Ba2Zn17 (R-3m) by r2SCAN -> ρλ along the worst axis 21.7 ×10⁻¹⁶ Ω m²
PdGa2Br6Cl2 (C2/m) by r²SCAN with spin–orbit coupling -> spin-orbit-induced spin splitting in the valence band 0.00 meV, spin-splitting coefficient αVB 0.00 eV Å, conduction-band spin splitting Δc 0.00 meV, CB spin-splitting coefficient α 0.00 eV Å
monoclinic C10H2I2O2S2 (P2_1/c) by r²SCAN+rVV10 -> average volume per atom 16 Å³/atom [measured: volume 16.37 Å³/atom (93 K, diffraction)]
rhombohedral Pd2RuY4 (R-3m) by r2SCAN -> main component Vzz of the EFG tensor at Ru 1.44 ×10²¹ V/m², asymmetry parameter of the electric field gradient at Ru 0.00, absolute value of eQV_zz/h at the ruthenium nucleus 16.0 MHz, highest pure quadrupole resonance frequency of ruthenium 4.80 MHz, main component Vzz of the EFG tensor at Pd -3.20 ×10²¹ V/m², asymmetry parameter of the electric field gradient at Pd 0.00
monoclinic aluminum tantalate (AlTaO4) (P2_1/c) by r2SCAN -> modulus of elasticity in shear 129 GPa, Young's modulus (Y) 327 GPa, Poisson's ratio ν 0.27, theoretical density 7.27 g/cm3, B 232 GPa, universal elastic anisotropy index 0.96 [measured: AlTaO4 (alumotantite, Pbcn): density 7.47 g/cm³]
monoclinic WCs2Cl4F2 (C2/m) by HSE06 -> magnitude of the largest W magnetic moment within atomic spheres 0.85 Bohr magnetons
rhombohedral Ru2V2Ge (R-3m) by r2SCAN -> formation energy -0.4 eV/atom
La3ThN4 (Cmmm) by r2SCAN -> 5d-projected local density of states at the Fermi level per eV per lanthanum atom 0.33, 4f-projected local density of states at the Fermi level per eV per lanthanum atom 0.040, 6d-projected local density of states at the Fermi level per eV per thorium atom 0.23, 5f-projected local density of states at the Fermi level per eV per thorium atom 0.088, 2p-projected local density of states at the Fermi level per eV per nitrogen atom 0.042